Simulation summary

tetragonal ZnAg2Pd2 (I4/mmm) by DFT-PBEsol → volume 15.0 Å³ per atom
Fe3PdNi6 (P21/m) by DFT-PBEsol → lattice constant a 6.650 Å, lattice constant b 4.066 Å, lattice constant c 8.705 Å, density 9.350 g/cm³, mean distance to the nearest neighbour 2.442 Å, β of the conventional cell 109.1 °
rhombohedral In4SnMgSe8 (R3m) by TM → density of states within about 0.4 eV of the Fermi level 0.209 states/eV per atom
rhombohedral Ni3Pd3Co (R3m) by MACE-MPA-0 (machine-learned potential) → elastic constant C44 65.05 GPa, Poisson's ratio (Hill average) 0.322, longitudinal speed of sound in a polycrystal 5.247 km/s, transverse speed of sound in a polycrystal 2.688 km/s, elastic Debye temperature 380.2 K
Ta4GaTe2Se2S4 (Imm2) by r2SCAN+SOC → formation energy -0.92 eV per atom
hexagonal InRhLa (P-62m), (10-10) slab, 6.5 Å thick film by DFT-HSE06 → work function 2.79 eV
HfIrCoAl (F-43m), (110) surface, 8.7 Å film by DFT (LDA) (remark: doubtful: it includes the strain energy of another functional's geometry) → surface energy 2.20 J/m²
orthorhombic Zn4AuRh3 (Pmmm), Li substitutional on Zn (next to 4 Au and 4 Rh), 1 out of 16 by DFT-HSE06 → density of states within about 0.4 eV of the Fermi level 0.264 states/eV per atom
ZrGeO4 (C2/c), Ru substituting for Zr, 1 in 4 by DFT-HSE06 (remark: doubtful) → calculated widest gap near the Fermi level 2.038 eV
tetragonal chromium phosphide (I4_1md), (100) slab, 10.5 Å thick film by WC → calculated band gap 0.00 eV
BaGa4O7 (P63/m) by DFT-HSE06 → elastic constant C44 64.39 GPa, Poisson's ratio (Hill average) 0.295, longitudinal speed of sound in a polycrystal 6.513 km/s, transverse speed of sound in a polycrystal 3.510 km/s, elastic Debye temperature 499.1 K
C15 Cr2Ti, Mn substitutional on Cr, 1 out of 16 by AM05 → substitution energy -0.45 eV
tetragonal GaNi5Se8 (I-4m2) by DFT-r2SCAN → density of states within about 0.4 eV of the Fermi level 0.609 states/eV per atom
tetragonal AlMo4S8 (I-4m2) by r2SCAN+D3(BJ) → density of states within about 0.4 eV of the Fermi level 0.409 states/eV per atom, spin polarisation near the Fermi level -18.82 %, largest spin moment on one atom 0.189 μB
wolframite-type scandium tantalate, Hf substitutional on Ta, dopant: Hf, 25% by DFT-PBEsol → net spin moment of the cell 0.996 μB, largest spin moment on one atom 0.120 μB
monoclinic ordered Ga0.75Al0.25P0.375As0.625 (Pm) by SCAN+rVV10 → calculated widest gap near the Fermi level 1.365 eV, calculated gap between filled and empty levels 1.365 eV
AgCoCl3, neutral Co vacancy in a sheet, 20-atom cell by r2SCAN+rVV10 (remark: not the ground state) → net spin moment of the cell 11 μB, largest spin moment on one atom 2.726 μB
tetragonal AgRhMg6 (I4/mmm) by PET-OMat-S (machine-learned potential) → bulk modulus 51 GPa
In3Ga5Se4S4 (P1), P substituting for S (site 2 of 4), 1 in 8 by HSE06+D3(BJ) (remark: doubtful) → net spin moment of the cell 0.500 μB, largest spin moment on one atom 0.159 μB
orthorhombic Ni7Pt3 (Pmm2) by DFT-HSE06 → magnetic moment 0.76 μB per atom
alpha-vanadium pentoxide (Pmmn), Mg substitutional on vanadium, dopant: Mg, 25% by DSH (remark: doubtful: the cells may differ in a second way, such as a distortion that only some of them made, so their differences needn't come from the stated change) → calculated widest gap near the Fermi level 3.482 eV, calculated gap between filled and empty levels 3.482 eV, net spin moment of the cell 1 μB, largest spin moment on one atom 0.442 μB; vs experiment: undoped V2O5 (layered bulk V2O5, Pmmn): optical gap = 2.35 eV (optical measurement from earlier literature)
monoclinic MnCa5Se6 (C2/m), Sb substitutional on Se (site 2 of 2), 1 out of 18 by DFT-r2SCAN → net spin moment of the cell 14 μB, largest spin moment on one atom 4.641 μB
tetragonal ordered Sc5Hf0.5Zr0.5Ag4 (I4/mmm) by PET-MAD-S 1.6 (machine-learned potential) → bulk modulus 74 GPa
CsScS2 (R3m) by RS-DDH → calculated widest gap near the Fermi level 3.052 eV, calculated gap between filled and empty levels 3.052 eV